Simulation summary

Task: estimate the HSE06 hybrid DFT result for the neutral In vacancy (V_In) (site 2 of 3) in In2GaN3 [P-4m2] (48-atom supercell, referenced to the pure elements) (remark: doubtful: it includes the strain energy of another functional's geometry).
Answer: formation enthalpy 6.14 eV

Task: estimate the vdW-DF-cx result for Ag substituting for Cu (site 1 of 3) in Ru2Co3Cu5 [P-6m2] (20% Ag).
Answer: density of electronic states g(E) within roughly 0.4 eV on either side of the Fermi level 0.841 states/eV per atom, spin polarization near the Fermi level -12.15 %, total spin magnetic moment of the cell 3.177 μ_B and largest local spin magnetic moment μ_spin 1.263 μ_B

Task: estimate the DFT (PBEsol) result for the (010) surface of MnFe2Ga [Immm] (4.0 Å film).
Answer: work function φ 4.47 eV

Task: estimate the r2SCAN+rVV10 result for Hf3RhCo2Al3 [P-62m].
Answer: V/N 15.6 A^3/atom

Q: What does HSE06 hybrid DFT give for a Ta atom occupying an Y lattice site (Ta_Y) in YNiGe [Pnma] (site fraction 1/8)?
A: The density of electronic states g(E) within roughly 0.4 eV on either side of the Fermi level is 0.362 states/eV per atom.

Task: estimate the r2SCAN+SOC result for Sc4ZrAg3 [P4/mmm].
Answer: density of electronic states g(E) within roughly 0.4 eV on either side of the Fermi level 1.000 states/eV per atom

Q: What does HSE06 hybrid DFT give for a Mn atom occupying a Sn lattice site (Mn_Sn) in 4H-SnS2 (site fraction 1/18) (remark: doubtful: it includes the strain energy of another functional's geometry)?
A: The substitutional energy is -0.05 eV.

Q: What does DFT (PBEsol) give for SrIrBN [P4/nmm] (remark: without LO-TO splitting)?
A: The ω_max(Γ) is 1231 1/cm.

Q: What does DFT (PBEsol) give for the (110) surface of Cu2CdGeSe4 [Pmn21] (10.4 Å film)?
A: The ionization potential (IP) is 4.92 eV.

Q: What does AM05 give for Sr2RuGa [R3m] (remark: doubtful: it includes the strain energy of another functional's geometry)?
A: The ΔEf is -0.12 eV/atom.

Task: estimate the HSEsol+SOC result for pilsenite (Bi4Te3).
Answer: computed energy gap between occupied and unoccupied states 0.000 eV

Task: estimate the PET-OMAD-S (machine-learned potential) result for Ba2Au3 [R-3m] (remark: without LO-TO splitting).
Answer: ω_max(Γ) 117 1/cm

Q: What does HSE12s give for ZrSnS4 [Pmn2_1]?
A: The computed direct band gap is 1.463 eV.

Q: What does r2SCAN meta-GGA give for Y5Au2Sb [I4/mcm]?
A: The lattice constant a is 8.072 Å and the c-axis lattice parameter is 13.06 Å.

Q: What does r2SCAN meta-GGA give for an As atom occupying a S lattice site (As_S) in HgIn4P4S [R3m] (site fraction 1/4)?
A: The substitutional energy is 1.65 eV.

Task: estimate the HISS result for the (010) surface of V2CuGa [P21/m] (9.4 Å film).
Answer: work function φ 3.81 eV

Task: estimate the DFT-LDA result for a 2D sheet of As2O3.
Answer: computed widest band gap in the vicinity of the Fermi level 3.677 eV and computed energy gap between occupied and unoccupied states 3.677 eV

Task: estimate the WC result for the (110) surface of WIr [P4/mmm] (9.7 Å film).
Answer: work function φ 4.87 eV

Q: What does r2SCAN meta-GGA give for a Mg atom occupying a Ti lattice site (Mg_Ti) (site 3 of 3) in ordered Hf0.5Ti1.5AlC [P3m1] (site fraction 1/12)?
A: The substitutional energy is 2.43 eV.

Task: estimate the DFT (PBEsol) result for a neutral O vacancy (2-fold site) in KNaTa2O6 [Amm2] (40-atom cell) (remark: doubtful: the moment doesn't fit the electron count, so bands are partly filled on this k-mesh).
Answer: total spin magnetic moment of the cell 1.298 μ_B and largest local spin magnetic moment μ_spin 0.059 μ_B

Task: estimate the HSEsol result for a neutral Ga antisite on the Y site (Ga_Y) (next to 1 O) in Y4AuGaO [P2_1/m] (28-atom supercell).
Answer: density of electronic states g(E) within roughly 0.4 eV on either side of the Fermi level 0.336 states/eV per atom

Task: estimate the DD-r2SCANH result for the neutral S vacancy (V_S) in ordered Rb2S0.5Se0.5 [P4/mmm] (48-atom supercell).
Answer: computed widest band gap in the vicinity of the Fermi level 2.335 eV and computed energy gap between occupied and unoccupied states 1.746 eV

Q: What does HSE06 hybrid DFT give for a neutral Br vacancy (site 3 of 3) in Li3Tl2Br5 [C2/m] (30-atom cell, from the pure elements) (remark: doubtful: it includes the strain energy of another functional's geometry)?
A: The formation enthalpy is 3.29 eV.

Q: What does DFT (PBEsol) give for V3IrRh [Cmmm]?
A: The density of electronic states g(E) within roughly 0.4 eV on either side of the Fermi level is 0.985 states/eV per atom and the enthalpy of mixing ΔH_mix from the I4/mmm end members V3Rh2 and V3Ir2 is -4.426 meV atom⁻¹.

Task: estimate the r2SCAN meta-GGA result for Fe6Ga2N [P4/mmm].
Answer: density of electronic states g(E) within roughly 0.4 eV on either side of the Fermi level 0.569 states/eV per atom, spin polarization near the Fermi level -48.68 % and largest local spin magnetic moment μ_spin 2.755 μ_B

Q: What does DFT-LDA give for In2AsPS6 [Imm2] (remark: doubtful: it includes the strain energy of another functional's geometry)?
A: The enthalpy of mixing ΔH_mix from the Immm end members InPS3 and InAsS3 is 2.174 meV atom⁻¹.

Task: estimate the r2SCAN meta-GGA result for a Zn atom occupying an In lattice site (Zn_In) in TlSe-type In0.5Ga0.5Te (12.5% Zn substitution) (remark: doubtful: the cell's symmetry or starting geometry may have kept it from a lower structure).
Answer: lattice constant a 8.440 Å, c-axis lattice parameter 6.802 Å, avg. dopant–NN distance (10 neighbors) 3.447 Å and relative change in volume per atom -2.086 %

Q: What does DFT (PBEsol) give for CdSnO3 [P2_1/m]?
A: The computed E_gap is 0.83 eV.
Measurements on CdSnO3 (Pnma) find a band gap of 3.0 eV (powder).

Q: What does HSE06 hybrid DFT give for a Sn atom occupying an In lattice site (Sn_In) in ZnIn2 [Fm-3m] (site fraction 1/16) (remark: doubtful)?
A: The density of electronic states g(E) within roughly 0.4 eV on either side of the Fermi level is 0.284 states/eV per atom.

Task: estimate the DFT (PBEsol) result for the (11-20) surface of Hf2AlN MAX phase [P63/mmc] (7.9 Å film).
Answer: work function φ 3.38 eV

Q: What does TASK give for a (010) slab of Y5ZrN6 [C2/m] (15.3 Å thick film)?
A: The density of electronic states g(E) within roughly 0.2 eV on either side of the Fermi level is 0.181 states/eV per atom.

Q: What does DFT (PBEsol) give for Ru substituting for V in tetragonal LaVO4 [I41/amd] (1 in 6)?
A: The total spin magnetic moment of the cell is 1 μ_B and the largest local spin magnetic moment μ_spin is 0.595 μ_B.